- tetragonal Ag5Cu3 intermetallic (space group I4mm, tetragonal), -1% [100] uniaxial strain: r2SCAN meta-GGA computed electronic band gap 0.00 eV
- monoclinic Y2WMoSi2C (space group Cm, monoclinic), +1% [001] uniaxial strain: HSE06 hybrid DFT computed electronic band gap 0.00 eV
- tetragonal magnesium cadmium tungsten nitride MgCd2WN4 (space group I-42m, tetragonal), with the lattice vectors of MgZn2WN4: HSE06 hybrid DFT computed electronic band gap 3.14 eV
- NbN (space group Fm-3m): MS-B86bl computed electronic band gap 0.00 eV [experiment: band gap 0 eV (a metal, no gap)]
- rhombohedral YRu intermetallic (space group R-3m, rhombohedral): HSE06 hybrid DFT computed electronic band gap 0.00 eV
- beta-Li3TaO4, -3% [100] uniaxial strain: HSE12 computed electronic band gap 6.71 eV [experiment: unstrained Li3TaO4 (C2/c): smallest direct gap 4.85 eV (diffuse reflectance)]
- Sn4HfS4Se6 (space group P3m1): TASK computed electronic band gap 1.46 eV
- t-ZrO2: GW (G0W0 from PBE) computed electronic band gap 5.54 eV [experiment: band gap 5.8 eV (tetragonal)]
- CaPt2As (space group I-42d): HSEsol+SOC computed electronic band gap 0.00 eV
- rhombohedral CdInPS (space group R3m, rhombohedral): HSE06 hybrid DFT computed electronic band gap 1.60 eV
- trigonal RaMnSeO6 (space group P312, trigonal), at 6 GPa: HSE06 hybrid DFT computed electronic band gap 3.37 eV
- monoclinic ordered K2PtTe1.5Se0.5 (space group Cm, monoclinic), -0.8% (100) biaxial strain: HSE06 hybrid DFT computed electronic band gap 1.68 eV
- monoclinic SnZn5S3TeSe2 (space group Cm, monoclinic): HSE06 hybrid DFT computed electronic band gap 1.80 eV
- Cs2YInI6 (space group P4/mmm): DFT (PBEsol) computed electronic band gap 0.00 eV
- orthorhombic lead oxide Pb3O4 (space group Pbam, orthorhombic): LMBJ computed electronic band gap 1.75 eV [experiment: Pb3O4 (red lead, P42/mbc): band gap 2.14 eV]
- La4NiO8 (space group Cmmm), +1% uniaxial strain along [001]: HSEsol computed electronic band gap 2.01 eV
- hexagonal tungsten tin selenide W3SnSe8 (space group P-6m2, hexagonal): r2SCAN+D3(BJ) computed electronic band gap 0.00 eV
- rhombohedral cesium cadmium arsenide Cs4CdAs2 (space group R-3m, rhombohedral): evGW@r2SCAN computed electronic band gap 1.69 eV
- orthorhombic Zr3NiGe2Si2 (space group Pmm2, orthorhombic), at 20 GPa: DFT (PBEsol) computed electronic band gap 0.00 eV
- cubic AgBC4N4 (space group P-43m, cubic), at 3 GPa: r2SCAN meta-GGA computed electronic band gap 4.46 eV
- monoclinic AuGe4BiSb4 (space group P2, monoclinic), at 3 GPa: HSE06 hybrid DFT computed electronic band gap 0.00 eV
- tetragonal magnesium titanium oxide Mg2TiO4 (space group I4/mmm, tetragonal): TASK computed electronic band gap 2.50 eV
- triclinic strontium magnesium lead nitride SrMg3PbN4 (space group P1, triclinic), ordered Cm structure with 46% unlike-atom pairs: GW (G0W0 from r2SCAN) (remark: doubtful: a label or description may not fit the structure that was computed) computed electronic band gap 1.25 eV
- tetragonal lanthanum iron zinc carbide LaFe2Zn2C (space group P4/mmm, tetragonal), with the lattice vectors of LaRu2Zn2C: mBEEF computed electronic band gap 0.00 eV
- orthorhombic C4H10NO5Re (space group Pca21, orthorhombic), at 2 GPa: HSEsol+SOC computed electronic band gap 5.16 eV
- cubic barium uranium cadmium oxide Ba2UCdO6 (space group Fm-3m, cubic): HSE06 hybrid DFT computed electronic band gap 3.75 eV
- K2ScTlCl6 (space group R3): r2SCANh computed electronic band gap 4.71 eV
- orthorhombic AgRu2Al3In intermetallic (space group Amm2, orthorhombic): r2SCAN meta-GGA computed electronic band gap 0.00 eV
- tetragonal scheelite BiVO4 (space group I41/a), +0.8% biaxial strain in the (001) plane: WC computed electronic band gap 2.26 eV
- tetragonal Ta4OsFe3 intermetallic (space group P4/mmm, tetragonal): mBEEF computed electronic band gap 0.00 eV
- monoclinic BaAg2GeS3Se (space group P21, monoclinic): rVV10 computed electronic band gap 0.44 eV
- trigonal Pb3P2Se6 (space group P-3, trigonal): GLLB-SC computed electronic band gap 1.56 eV